Calculated properties

1. 2H-tungsten telluride (P6_3/mmc), +2% uniaxial strain along [0001]: r2SCAN+rVV10 average strain perpendicular to the loading direction -0.113 %
2. PbB2SiO6 (R-3): MACE-MPA-0 (machine-learned potential) polycrystalline shear modulus in the Voigt-Reuss-Hill approximation 65.72 GPa, Hill-averaged Young's modulus 171.0 GPa, single-crystal elastic constant C11 331.8 GPa, single-crystal elastic constant C12 83.57 GPa, single-crystal elastic constant C13 99.61 GPa, single-crystal elastic constant C33 147.7 GPa
3. intermetallic VNi2Ga (P4/mmm): PET-OMat-S (machine-learned potential) average volume per atom 12.1 A^3/atom; vs experiment: VNi2Ga (Fm-3m): volume 12.23 Å³/atom (diffraction)
4. In2Ga3PAs4 (R3m): LDA average volume per atom 23.8 A^3/atom
5. LaAu2Sn2 (I4/mmm): HSEsol calculated electronic band gap 0.00 eV
6. Ge3C (P3m1): PBEsol bulk resistivity at room temperature 46.4 μΩ·cm
7. Ru4S3OCl4 (P3m1): r2SCAN+rVV10 (remark: doubtful) ΔHf -0.62 eV per atom
8. ZrIrZnIn (F-43m), +2% uniaxial strain along [110]: AM05 DOS within ~0.2 eV of EF 0.212 states/eV per atom, Fermi velocity averaged over the Fermi surface 2.528 10⁵ m/s